Q: What does r2SCAN meta-GGA give for K2AuGaF6 [C2/m]?
A: The volume is 18.2 Å³/atom.

Task: estimate the SevenNet-l3i5 (machine-learned potential) result for Ge10Sn3SiC2 [Cm].
Answer: volume 22.4 Å³/atom

Task: estimate the r2SCAN meta-GGA result for SnGa4S7 [Pc] ((001) plane strained biaxially by +1%).
Answer: volume 23.8 Å³/atom
In experiments on unstrained SnGa4S7 (Pc), the volume is 22.91 Å³/atom (293 K, diffraction).

Q: What does SevenNet-l3i5 (machine-learned potential) give for GaP [R-3m]?
A: The volume is 21.0 Å³/atom.
Experimentally, GaP (F-43m) has a volume of 20.24 Å³/atom (diffraction).

Task: estimate the r²SCAN+rVV10 result for La2Pt8NiPd [P6/mmm].
Answer: volume 17.9 Å³/atom

Q: What does r2SCAN meta-GGA give for CuIF6 [R-3]?
A: The volume is 17.2 Å³/atom.

Task: estimate the DFT (PBEsol) result for La2Pd6In [P-3m1].
Answer: volume 19.5 Å³/atom

Q: What does r²SCAN-L give for Hf3Pd2Al3 [P-62m] (-1% strain applied along the [1-100] axis)?
A: The volume is 18.2 Å³/atom.

Q: What does rVV10 give for C14H8AuSb6O2 [P-1] (pressure: 3 GPa)?
A: The volume is 13.3 Å³/atom.

Q: What does DFT (PBEsol) give for TiPt2Al5 [P2/m]?
A: The volume is 15.0 Å³/atom.

Q: What does PET-OMAD-S (machine-learned potential) give for Nb6MoPd [Fmmm]?
A: The volume is 16.9 Å³/atom.

Q: What does DFT (PBEsol) give for ZrRuCoGa [F-43m]?
A: The volume is 14.2 Å³/atom.